DFT results

Task: estimate the PW91 result for TaTiNbN3 (I4mm).
Answer: DOS within ~0.2 eV of E_F 0.449 states/eV per atom

In experiments on ZrN (Fm-3m), the plasma energy is 7.66 eV (film, 295 K, Drude-Lorentz fit to published optical spectra).
Task: estimate the optB88-vdW result for rock-salt ZrN (Fm-3m) (at 7.5 GPa).
Answer: DOS within ~0.2 eV of E_F 0.331 states/eV per atom, mean Fermi velocity ⟨v_F⟩ 10.23 10⁵ m/s, Drude plasma energy ħω_p averaged over directions 8.843 eV and (ρλ)_avg over directions 6.592 10⁻¹⁶ Ω m²

Task: estimate the r2SCAN result for hexagonal close-packed ruthenium (3 GPa).
Answer: DOS within ~0.2 eV of E_F 0.742 states/eV per atom and mean Fermi velocity ⟨v_F⟩ 7.232 10⁵ m/s

Measurements on unstrained Cu (Fm-3m) find a plasma energy of 9.3 eV (bulk, Drude parameter) and a plasma energy of 9.3 eV (bulk).
Task: estimate the PBE result for Cu (Fm-3m) (-0.8% biaxial strain in the (001) plane).
Answer: DOS within ~0.2 eV of E_F 0.303 states/eV per atom, mean Fermi velocity ⟨v_F⟩ 10.92 10⁵ m/s, Drude plasma energy ħω_p averaged over directions 8.950 eV, Drude ħω_p (ab-plane component) 8.946 eV, c-axis Drude plasma frequency 8.957 eV and (ρλ)_avg over directions 6.736 10⁻¹⁶ Ω m²

Q: What does PBEsol give for V3N (P6322) (on the lattice of Ni3N)?
A: The DOS within ~0.2 eV of E_F is 1.078 states/eV per atom.

Q: What does PBEsol give for D022-TiGa3?
A: The DOS within ~0.2 eV of E_F is 0.356 states/eV per atom, the mean Fermi velocity ⟨v_F⟩ is 5.561 10⁵ m/s, the G_H is 83.41 GPa, the VRH Young's modulus is 201.1 GPa, the stiffness matrix element C11 is 209.2 GPa and the stiffness matrix element C12 is 91.47 GPa.

Q: What does r2SCAN give for bcc strontium?
A: The DOS within ~0.2 eV of E_F is 1.215 states/eV per atom and the mean Fermi velocity ⟨v_F⟩ is 2.994 10⁵ m/s.

Task: estimate the r2SCAN result for hexagonal TaVC2 (P-6m2, #187).
Answer: DOS within ~0.2 eV of E_F 0.918 states/eV per atom, mean Fermi velocity ⟨v_F⟩ 2.807 10⁵ m/s, G_H 116.1 GPa, VRH Young's modulus 307.9 GPa, stiffness matrix element C11 503.9 GPa and stiffness matrix element C12 181.0 GPa